According to r²SCAN, LaOSe (100) in P21/c has an E_surf of 0.41 J/m².
According to r²SCAN, Sc2AlN in P63/mmc (spin-orbit: if heavy) has an electrical resistivity of a square nanowire 8 nm wide at room temperature (r2SCAN, with any SOC correction) of 35.7 micro-ohm cm.
At the r2SCAN, at 300 K with vibrations level, CoU in I213 shows a phonon-corrected volume V at room temperature from the r2SCAN meta-GGA of 15.45 Å3/atom. Experiment gives it a volume of 16.05 Å³/atom (diffraction).
According to r2SCAN+rVV10, ZnSb2 in P41212 has a mass density of 5.58 g/cm³, a formation energy with respect to competing phases of 10 meV atom⁻¹ and an E_coh of 2.47 eV atom⁻¹.
At the GGA-PBEsol level, LaSr3O4 (310) in Pm-3m shows an E_surf of 0.78 J/m².
According to r²SCAN, ScSbS3 in P21/m has a mass density of 3.62 g/cm³, a formation energy with respect to competing phases of 46 meV atom⁻¹ and an E_coh of 4.27 eV atom⁻¹.
At the r2SCAN+U level, FeNbO4 (iron(III) niobate) in P21212 shows a bulk modulus B of 198 GPa.
At the Boltzmann equation in PET-MAD, on a structure that the potential relaxed and DFT didn't level, BiKTeSe in R3m (temperature: 300) shows a fractional contribution of the wave-like channel to κph at room temperature from the BTE using a machine-learning potential (MLP) of 16.99 %, a Γ_4ph/Γ_total of heat-carrying modes (300 K, BTE, ML potential) of 10.5 %, a phonon mean free path at which the normalized cumulative κL reaches 0.5 (BTE with an MLFF, T = 300 K) of 6.5 nm, a κ_lat (a axis, 300 K, MLIP-BTE) of 1.30 W m-1 K-1, a BTE-calculated LTC along the b axis at room temperature using a machine-learning force field (MLFF) of 1.30 W m-1 K-1 and a c-axis lattice thermal conductivity at room temperature from the Boltzmann transport equation with a machine-learned potential of 0.78 W m-1 K-1.
At the r2SCAN+rVV10 level, HgCsP in Cmcm shows a net magnetic moment μ of 0.00 μB/atom.
According to r2SCAN, for the best-conducting or the mean polarisation, AuCs2 in I4/mmm has an interband onset energy (interband ε₂ = 1, best-conducting or average polarisation) of 0.44 eV.
At the Boltzmann equation in r2SCAN, with Ba's mass set to 226 level, PdHo2BaO5 in P4/mbm (temperature: 300, mass of: Ba, mass: 226.0) shows a coherence fraction κC/(κP + κC) at room temperature from r2SCAN BTE calculations with one element's mass modified of 15.00 %, a 4-phonon to total scattering rate ratio τ_4ph⁻¹/τ_tot⁻¹ for heat-carrying modes with one element's mass rescaled (phonon BTE, r2SCAN, 300 K) of 8.0 %, a Λ50 at room temperature (phonon BTE, r2SCAN, mass of one element changed) of 9.3 nm, a lattice thermal conductivity along the a axis at room temperature from the Boltzmann transport equation in r2SCAN with the atomic mass of one element changed of 2.68 W m-1 K-1, a phonon thermal conductivity along the b axis at room temperature from r²SCAN Boltzmann transport calculations with the mass of one atomic species modified of 2.68 W m-1 K-1 and a phonon thermal conductivity in the c direction at room temperature from the BTE with r2SCAN force constants and one element assigned a different mass of 3.63 W m-1 K-1.
According to HSE, Cs2TiSnW2O16As2 in P1 has a BTE-calculated a-axis lattice thermal conductivity κL at room temperature at the HSE06 level of 0.66 W m-1 K-1, a lattice thermal conductivity along the b axis at room temperature from the Boltzmann transport equation with HSE06 of 0.85 W m-1 K-1, a c-axis κl at room temperature obtained by solving the BTE at the HSE06 level of 0.30 W m-1 K-1, a phonon mean-free-path at a normalised accumulated thermal conductivity of 0.5 at room temperature (Peierls–Boltzmann equation, HSE06) of 1.2 nm, a mean lattice contribution to the thermal conductivity at room temperature with all elements monoisotopic (Boltzmann equation, HSE06) of 0.61 W m-1 K-1 and a four-phonon scattering fraction for heat-carrying phonons at room temperature (BTE, HSE06) of 37.0 %.
At the HSE level, Ag3SbSe4 in Pmn21 shows a calculated Eg of 0.68 eV.
At the r²SCAN level, Hf2CN (001) in P4/mmm shows an E_surf of 1.81 J/m².
At the r²SCAN level, YZr3Pt4Sn3Sb in P-43m shows a cell volume per atom of 22.1 Å3/atom.
According to HSE, Nb2Ga2Li2O9 in P-3c1 has a calculated Eg of 4.49 eV.
At the r²SCAN level, CrSc6S8 in I4/mmm shows an E_form of -2.00 eV atom⁻¹.
At the r²SCAN level, Cu2YCa2Si2S in R-3m shows an E_form of -1.02 eV atom⁻¹.
According to r²SCAN, PtGeO4 in I41md has a mass density of 9.08 g/cm³, a formation energy with respect to competing phases of 1 meV atom⁻¹ and an E_coh of 4.71 eV atom⁻¹.
According to Boltzmann equation in PET-MAD, on a structure that the potential relaxed and DFT didn't, thortveitite (scandium disilicate) (temperature: 300) has an average κL at room temperature (MLIP, BTE) of 9.75 W m-1 K-1, a κL along the highest-κL direction (BTE, MLIP, 300 K) of 10.67 W m-1 K-1, a smallest eigenvalue of κ_lat (ML potential, phonon BTE, T = 300 K) of 8.84 W m-1 K-1, a κL anisotropy (max/min) at room temperature from the phonon BTE with an ML potential of 1.21, an isotropic average of κl at room temperature in the absence of isotopic disorder (MLFF-based Boltzmann transport calculation) of 9.76 W m-1 K-1 and a mean ratio of phonon linewidth to phonon frequency at room temperature from the Boltzmann equation with MLIP force constants of 1.84 %. When it is measured, the thermal conductivity is 9.3 W/(m K) (polycrystal, 295 K, steady-state thermoreflectance).
At the HSE level, Cd2HgSeS2 in Imm2 shows a calculated Eg^dir of 1.19 eV.
According to Boltzmann equation in r2SCAN+rVV10, NbF4 (niobium tetrafluoride) in I4/mmm (remark: without scattering by spins) has a κ_lat along the lowest-conductivity axis (T = 300 K, BTE, r²SCAN) of 1.79 W m-1 K-1 and an average lattice thermal conductivity at room temperature from the Boltzmann transport equation with r2SCAN of 4.36 W m-1 K-1.
At the the bands' velocities (r2SCAN, with PBEsol's spin-orbit correction) level, In3As2Te in P-3m1 (spin-orbit: if heavy) shows a ħω_p (r2SCAN, incl. any SOC correction) of 5.11 eV.
At the r2SCAN+U with independent particles and r2SCAN+U's gap, at long wavelengths level, pseudobrookite-type trititanium pentoxide shows a static birefringence Δn (IPA) of 1.055 and an independent-particle refractive index in the long-wavelength limit of 2.97. When it is measured, the refractive index is 2.32 (anosovite, at 589 nm, greatest principal value).
At the r2SCAN, quasi-harmonic to first order level, CaGa2N2 in R-3m shows a mean linear thermal expansion coefficient at room temperature from r2SCAN of 8.3 ppm/°C, an average linear thermal expansion coefficient from 300 to 1000 K calculated with r2SCAN of 9.7 ppm/°C, a Grüneisen γ (300 K, r²SCAN) of 1.30 and an αV BT (300 K, r²SCAN) of 3.25 MPa/K.
At the r²SCAN level, CaAgCdO3 in P-1 shows an E_form of -1.52 eV atom⁻¹.
According to r2SCAN+rVV10, LaSr2Ge3O9 in P-3m1 has an E_form of -2.56 eV atom⁻¹.
At the r²SCAN level, a (100)-oriented surface of AgO (silver(II) oxide) in C2/m shows an E_surf of 0.33 J/m².
According to r²SCAN, CuCs2SbSe4 in Fddd has a cell volume per atom of 35.1 Å3/atom.
At the G0W0 from r2SCAN level, LiGe in Cmcm shows a G0W0 electron lifetime at 2 eV of 6.3 fs, a single-shot GW inelastic MFP of excited electrons at 2 eV of 5.2 nm, a single-shot GW inelastic MFP of excited electrons at 5 eV of 2.0 nm, a hot-hole lifetime at 2 eV (G0W0) of 3.3 fs and a hole λ_inel (2 eV, G₀W₀) of 2.3 nm.
At the HSE level, SrPbSe2 in I41/amd (carriers: both) shows a minimum same-k energy spacing from the lowest conduction band to the next near the conduction band minimum in HSE06 of 0.00 eV, a smallest vertical energy difference, up to 5 eV, between the electron band and the next band near the conduction band edge in HSE06 of 0.00 eV, a smallest eigenvalue of the HSE06 hole effective mass tensor of 0.19 m₀, a largest principal hole effective mass (HSE06) of 4.76 m₀, a m*_DOS,h (HSE06) of 1.61 m₀ and an assured valence-band density of states effective mass at the HSE06 level of 1.61 m₀.
According to HSE, CsInTeO3BrCl in P-1 has a calculated Eg^dir of 4.67 eV, a calculated electronic band gap Eg with SOC included of 4.36 eV, a mass density of 4.22 g/cm³ and a formation energy with respect to competing phases of 37 meV atom⁻¹.